{"compound": "monoclinic ordered SnS₀.₂₅Se₁.₇₅", "space_group": "Pm", "system": "two-dimensional (2D) nanosheet, 1 layer", "method": "PBE+D3(BJ)", "remark": "doubtful", "ionization energy [eV]": 6.01}
{"compound": "hexagonal boron arsenide", "space_group": "P6̄m2", "system": "two-dimensional (2D) nanosheet, 4 layers", "method": "vdW-DF2", "remark": "doubtful", "ionization energy [eV]": 5.21}
{"compound": "K4ZnP2", "space_group": "R-3m", "system": "(11-20) surface, 14.2 Å film", "method": "HSE06 hybrid DFT", "ionization energy [eV]": 3.05}
{"compound": "Si", "space_group": "C2/m", "system": "(001) surface, 7.9 Å film, hydrogen-capped", "method": "DFT (PBE)", "ionization energy [eV]": 4.91}
{"compound": "rhombohedral zinc silicon nitride", "space_group": "R3̄m", "system": "(112̄0) surface plane, 8.5 Å film", "method": "HSE06@PBE", "ionization energy [eV]": 6.19}
{"compound": "HfZrO4", "space_group": "P21", "system": "(100) surface, 15.1 Å film", "method": "DFT (PBE)", "ionization energy [eV]": 7.23}
{"compound": "rhombohedral GaInO₃", "space_group": "R3̄", "system": "(0001) surface plane, 14.1 Å film", "method": "DFT (PBEsol)", "ionization energy [eV]": 6.21}
{"compound": "rhombohedral ordered AlTe₀.₅Se₀.₅", "space_group": "R3m", "system": "two-dimensional (2D) nanosheet, 2 layers", "method": "HSE06 hybrid DFT", "remark": "doubtful", "ionization energy [eV]": 5.54}
{"compound": "alpha-tin", "system": "(110) surface plane, 6.9 Å film, hydrogen-capped", "method": "DFT (PBE)", "ionization energy [eV]": 4.62}
{"compound": "monoclinic ordered Hf₀.₅Zr₀.₅S₀.₅Se₁.₅", "space_group": "Pm", "system": "two-dimensional (2D) nanosheet, 2 layers", "method": "HSE06@PBE", "ionization energy [eV]": 6.07}
{"compound": "rhombohedral molybdenum disulfide", "system": "two-dimensional (2D) nanosheet, 4 layers", "method": "rVV10", "remark": "doubtful", "ionization energy [eV]": 5.34, "experiment": "MoS2 (2H monolayer, P63/mmc): ionisation energy 6.02 eV (monolayer, UPS)"}
{"compound": "CdHgTe2", "space_group": "P3m1", "system": "(11-20) surface, 9.2 Å film", "method": "r2SCAN meta-GGA", "ionization energy [eV]": 5.46}
{"compound": "monoclinic ordered Ga₀.₇₅In₀.₂₅N", "space_group": "Cm", "system": "(010) surface plane, 5.0 Å film", "method": "r2SCAN meta-GGA", "ionization energy [eV]": 5.62}
{"compound": "orthorhombic bismuth selenoiodide", "space_group": "Pnma", "system": "(010) surface plane, 4.2 Å film", "method": "HSE06 hybrid DFT", "ionization energy [eV]": 6.57, "experiment": "BiSeI (Pnma): ionisation energy 6.3 eV (approximate; BiOI contamination observed on sample surface)"}
{"compound": "1T-tin diselenide", "space_group": "P3̄m1", "system": "two-dimensional (2D) nanosheet, 3 layers", "method": "PBE+D3(BJ)", "ionization energy [eV]": 5.90}
{"compound": "SiGe", "space_group": "P3m1", "system": "(11-20) surface, 6.0 Å film, hydrogen-capped", "method": "DFT (PBE)", "ionization energy [eV]": 4.75}